1. Nb2RhCu in P4/mmm, No. 123: r²SCAN cell volume per atom 15 Å^3/atom
2. Cs2TeOF4 in Cmcm, No. 63: r²SCAN cell volume per atom 22 Å^3/atom; vs experiment: volume = 21.96 Å³/atom (diffraction)
3. antimony(III) fluoride (SbF3) in Ama2, No. 40: r2SCAN+rVV10 cell volume per atom 16 Å^3/atom; vs experiment: volume = 16.76 Å³/atom (diffraction)
4. Th(SeO3)(SeO4) in P21/c, No. 14: r²SCAN cell volume per atom 15 Å^3/atom
5. AgSc2PuO8 in C2/m: r²SCAN cell volume per atom 13 Å^3/atom
6. Ba4BiPBr2 in P2/m, No. 10: r2SCAN+rVV10 cell volume per atom 40 Å^3/atom
7. C11H19NO in P-1, No. 2: r2SCAN+rVV10 cell volume per atom 8 Å^3/atom
8. Gd6IrI10 in P-1, No. 2: r2SCAN+rVV10 cell volume per atom 38 Å^3/atom
9. CaAl2SiO6 in C2, No. 5: r²SCAN cell volume per atom 11 Å^3/atom
10. RhSn3 in Cmce, No. 64: r²SCAN cell volume per atom 22 Å^3/atom
11. RbPtPaS3 in Cmcm, No. 63: r2SCAN+rVV10 cell volume per atom 24 Å^3/atom
12. C2H4AgN5O5 in Cc: r2SCAN+rVV10 cell volume per atom 10 Å^3/atom; vs experiment: volume = 10.25 Å³/atom (298 K, diffraction)
13. Ac2ZnPtO6 in P21/c, No. 14: r²SCAN cell volume per atom 13 Å^3/atom
14. C13H20BrNO4 in P-1, No. 2: r2SCAN+rVV10 cell volume per atom 9 Å^3/atom
15. PdAu8Sn2 in Immm, No. 71: r²SCAN cell volume per atom 19 Å^3/atom
16. C12H22IPSi in P21: r2SCAN+rVV10 cell volume per atom 10 Å^3/atom